Crystal	Symmetry	Case	Method	Remark	V/N [Å^3/atom]	experiment
V	Fm-3m	-	PET-OMAD-S (machine-learned potential)	-	13.4	V (Im-3m): volume = 13.94 Å³/atom (diffraction)
Fr2AsOCl4F	I4mm	-1.6% [001] uniaxial strain	r2SCAN+SOC	-	29.5	-
AlGa2NO7	Cm	-	r²SCAN	-	11.0	-
Na2PH	I4mm	-	DFT-LDA	-	18.9	-
HHgOF	Pnma	-	HSE	-	13.4	HHgOF (P212121): volume = 12.59 Å³/atom (diffraction)
Hf2SiAs3	P-4m2	-	SevenNet-0 (machine-learned potential)	-	18.4	-
Ag2CuBiO4	P1	-	r²SCAN	-	15.0	-
Cs2Sr2PBi	P4mm	+1.5% biaxial strain parallel to (100)	GGA-PBEsol	-	43.6	-
ZnInGaSnN4	Pm	-	vdW-DF2	-	14.9	-
ScZrP2	I41/amd	-	r²SCAN	-	18.6	-
ZrNbVN3	P6322	-	HISS	-	10.9	-
SrTe	P63/mmc	at 6 GPa	PET-MAD-S 1.6 (machine-learned potential)	-	33.2	-
strontium peroxide	Cmcm	-	r2SCAN+D3(BJ)	-	17.1	SrO2 (I4/mmm): volume = 13.76 Å³/atom (diffraction)
RuRh	Pmma	-	HSE	-	13.3	-
CdCu6In	P-6m2	-	PET-OMAD-S (machine-learned potential)	-	13.5	-
Ga5P3As2	Cm	-	MACE-MPA-0 (machine-learned potential)	-	21.9	-
RuPt	P4/mmm	-	DFT-LDA	-	13.9	-
MgLu2GeO6	R3	-	SevenNet-0 (machine-learned potential)	-	11.5	-
BeTe	Fm-3m	-	vdW-DF-cx	-	19.1	-
MoPt2-type VNi2	-	-0.8% biaxial strain parallel to (010)	MEAM (force field)	doubtful: it relaxed to a cell whose proportions differ from the given one's by over 8%	12.0	unstrained VNi2 (Immm): volume = 11.57 Å³/atom (diffraction)
PtNO2F6	Cmmm	at 1.5 GPa	DFT-LDA	doubtful: the run may have ended in a false, metastable or unconverged electronic or spin state	10.9	-
FrCsAgInCl6	F-43m	-	GGA-PBEsol	-	28.2	-
Cs3RbNa2P2	P3m1	-	HSE	doubtful: it relaxed to a cell whose proportions differ from the given one's by over 8%	40.4	-
MgTe	F-43m	+0.8% uniaxial strain along [001]	PET-OMat-S (machine-learned potential)	-	34.6	unstrained MgTe (P63mc): volume = 32.42 Å³/atom (diffraction)